DFT results

When rhombohedral ScAlO3 (scandium orthoaluminate) (R3c, rhombohedral) is calculated with rSCAN, the volume per atom is 9.7 Å3/atom. Experimentally, ScAlO3 (Pnma) has a volume of 9.30 Å³/atom (293 K, diffraction).
We ran DFT (PBEsol) on monoclinic ZrVSi4 (P2, monoclinic) and found that its formation enthalpy is -0.56 eV atom⁻¹.
When InBSb2 (R3m) is calculated with DFT-LDA, the volume per atom is 25.1 Å3/atom.
We ran DFT (PBEsol) on LuCo3B2 (P6/mmm) and found that its lowest optical-branch frequency at the BZ center (negative for an imaginary mode) is 136.0 cm^-1.
We ran SevenNet-0 (machine-learned potential) on InScO3 (R3c) and found that its lowest optical-branch frequency at the BZ center (negative for an imaginary mode) is 128.1 cm^-1.
We ran DFT (r2SCAN) on trigonal WMoSTe3 (P3m1, trigonal) ([11-20]–[0001] shear strain: +3.6%) and found that its theoretical lowest direct bandgap is 0.686 eV.
When orthorhombic PtNi5Si3 (Amm2, orthorhombic) (ε_biax = +2.4% in the (001) plane, all other strains zero) is calculated with DFT (PBEsol) (remark: doubtful), the shortest Pt–neighbor distance in the first coordination shell is 2.383 Å and the first-shell Pt bond distance (max.) is 2.409 Å.
When orthorhombic Sn2GeSiO8 (Cmmm, orthorhombic) is calculated with rigid-ion Morse (force field) (remark: without LO-TO splitting), the highest phonon wavenumber at q = 0 (without LO–TO splitting) is 932 cm^-1.
When tetragonal Pb2CrMoO8 (I-4m2, tetragonal) (at the lattice parameters of Ca2CrMoO8) is calculated with DFT (PBE) (remark: doubtful), the directionally averaged hole effective mass (harmonic mean) is 0.419 m_0.
When orthorhombic BaSrZrTiO6 (Pmm2, orthorhombic) (ε_[001] = -2.4%, uniaxial) is calculated with DFT (PBEsol), the m_e* is 0.59 m_0.
We ran DFT (PBEsol) on fcc elemental lead and found that its volume per atom is 30.0 Å3/atom. When it is measured, the volume is 30.32 Å³/atom (diffraction).
When monoclinic SnMgO2 (Cm, monoclinic) is calculated with PBE+D3(BJ), the m_e* is 0.45 m_0.
When GaN (gallium mononitride) (+1.2% isotropic strain within the (0001) plane) is calculated with DFT (PBE), the ε_zz (z normal to the (0001) plane) is -0.525 %.
We ran HSE06@PBE on monoclinic SnSi3O8 (C2/m, monoclinic) (ε_biax = +2% in the (010) plane, all other strains zero) and found that its theoretical bandgap is 4.93 eV.
We ran revPBE on orthorhombic Pt4GeSi3 (Pmn21, orthorhombic) and found that its density of electronic states g(E) within roughly 0.4 eV on either side of the Fermi level is 0.258 states/eV per atom.
When tetragonal Ta3Hf2C5 (I4/mmm, tetragonal) (at the lattice parameters of Ta3Ti2C5) is calculated with optB88-vdW, the density of electronic states g(E) within roughly 0.2 eV on either side of the Fermi level is 0.261 states/eV per atom.
We ran DFT (r2SCAN) on cubic Ge2SnZrO6 (Fm-3m, cubic) (remark: doubtful) and found that its directionally averaged hole effective mass (harmonic mean) is 1.544 m_0.
When B1 sodium iodide is calculated with WC, the theoretical bandgap is 3.55 eV. Experimentally, it has a band gap of 5.9 eV (at an uncertain temperature).
We ran DFT (PBEsol) on half-Heusler ScNiSb (remark: doubtful: the gap is so narrow that the bands may be inverted) and found that its directionally averaged hole effective mass (harmonic mean) is 0.355 m_0.
We ran DFT (PBEsol) on trigonal Hf2ZrO6 (P-3m1, trigonal) and found that its theoretical bandgap is 3.50 eV.
When hexagonal HfMoS4 (P-6m2, hexagonal) is calculated with vdW-DF2 (remark: doubtful), the density of electronic states g(E) within roughly 0.2 eV on either side of the Fermi level is 0.136 states/eV per atom.
We ran PET-OMat-S (machine-learned potential) on rhombohedral LuTbTe2 (R-3m, rhombohedral) and found that its elastic constant C44 is 50.21 GPa, its Poisson's ratio from the Hill-averaged bulk and shear moduli is 0.340, its polycrystalline longitudinal elastic wave velocity v_l is 3.269 km/s, its transverse wave speed c_T in a polycrystalline solid is 1.608 km/s and its Debye temperature from elastic constants is 175.9 K.
We ran DFT-LDA on monoclinic Sn3GeO4 (Cm, monoclinic) and found that its volume per atom is 16.0 Å3/atom.
We ran BLYP on trigonal Ga2PSb (P3m1, trigonal) (+2% isotropic strain within the (0001) plane) and found that its density of electronic states g(E) within roughly 0.2 eV on either side of the Fermi level is 0.078 states/eV per atom, its ΔE vs. the undeformed cell is 7.258 meV atom⁻¹ and its mean in-plane normal stress in the tension-positive convention is 1.985 GPa.